Compound	Space group	Case	experiment	Theory	Remark	Calculated band gap [eV]
K2SrSiO4	I-42m	-	-	DFT-PBEsol	-	3.25
SrAg2GaGe	I4mm	-	-	HISS	-	0.00
InBiO4	P2/c	-1.5% biaxial strain in the (001) plane	-	M11	-	6.44
In4N2PBi	P3m1	-	-	rev-vdW-DF2	-	0.00
tetragonal SrC2	I4/mmm	biaxially strained by -4.5% in the (001) plane, cell otherwise fixed	-	DFT (LDA)	-	1.17
Rh2Al2Sn	P-3m1	-	-	hybrid DFT (HSE06)	-	0.00
tetragonal SrTiO3	-	-	band gap = 3.22 eV (perovskite, single crystal, 8 K, photoluminescence)	WC	-	1.89
InGa2Al3As6	P3m1	-	-	hybrid DFT (HSE06)	-	1.36
CrVO4-type InVO4	-	-1.5% (100) biaxial strain	-	DD-r2SCANH	-	5.84
Ga2AlP3	C2221	-	-	AM05	-	1.57
LiTaIrGa	F-43m	-	-	hybrid DFT (HSE06)	-	1.47
BaSrPBr	R3m	-	-	DD-r2SCANH	-	2.72
SrIr2O6	P-31m	+5.4% shear strain between [11-20] and [1-100]	-	BLYP	-	0.00
TiV2Sn	Ama2	cell parameters taken from TiNb2Sn	-	revTPSS	-	0.00
SnGeSe3	P21/c	-	-	GLLB-SC	-	1.41
Cs3NaS	Pm-3m	cell parameters taken from Cs3NaSe	-	mBJ	-	0.62
BeTe	P42/mnm	-	BeTe (zinc blende, F-43m): band gap = 2.8 eV (300 K, indirect, optical reflection)	hybrid DFT (HSE06)	-	2.69
CuZnSb	Cmcm	cell parameters taken from CuZnBi	-	HISS+SOC	-	0.00
Au2InGaSe2Te2	C2	-	-	hybrid DFT (HSE06)	-	0.56
AgV4GaC2	P-6m2	-	-	r2SCAN+SOC	-	0.00
CuBS2	I-42d	+1% biaxial strain in the (110) plane	unstrained CuBS2 (I-42d): band gap = 3.61 eV (powder, UV-Vis diffuse reflectance)	DFT (r2SCAN)	-	2.00
CsRb5Au2Br4	C2/m	-0.5% (001) biaxial strain	-	evGW@r2SCAN	-	6.01
Ni2GaAl	Fm-3m	-	-	HISS	-	0.00
MgCN2	R-3m	-	-	HSE12s	-	5.22
Sn2Ge3S2Te3	Cm	-1% uniaxial strain along [100]	-	hybrid DFT (HSE06)	-	0.79
MgCd7SSe7	P3m1	-0.5% (0001) biaxial strain	-	hybrid DFT (HSE06)	-	1.67
Mg2CdZn2Se5	R3m	biaxially strained by +1.5% in the (0001) plane, cell otherwise fixed	-	hybrid DFT (HSE06)	-	2.14
Rh2NiCu4	I4/mmm	cell parameters taken from Rh2NiZn4	-	hybrid DFT (HSE06)	-	0.00
La2AgMg	Amm2	-	-	vdW-DF	doubtful: it relaxed to a cell whose proportions differ from the given one's by over 8%	0.00
Ag2BrCl3	Pm	-	-	HISS	-	0.00
Sr2Bi2O2Te3	C2/m	-	-	HISS	-	1.47
GeSi2	Imma	-	-	DFT (LDA)	-	0.36